Calculated properties

According to HSE06@PBE, Y<sub>3</sub>AlO<sub>6</sub> (R3, rhombohedral) (under biaxial strain of +1.6% in the (0001) plane, other dimensions fixed) has a calculated lowest direct band-gap energy E<sub>dir</sub> of 6.173 eV.
As measured, unstrained Ta2O5 (Amm2) has a band gap of 4.0 eV (powder, diffuse reflectance). At the HSE06@PBE level, tantalum pentoxide (Cm, monoclinic) (under uniaxial strain of +1.5% in the [001] direction) shows a calculated lowest direct band-gap energy E<sub>dir</sub> of 4.966 eV.
Experiment gives AlN (F-43m) a smallest direct gap of 5.93 eV (film, spectroscopic ellipsometry). At the HSEsol level, aluminum nitride (P6<sub>3</sub>/mmc, hexagonal) shows a calculated lowest direct band-gap energy E<sub>dir</sub> of 6.607 eV.
According to DFT-HSE06, KLaTi2O6 (P4/mmm) (+2.4% biaxial strain in the (001) plane) has a calculated lowest direct band-gap energy E<sub>dir</sub> of 3.438 eV.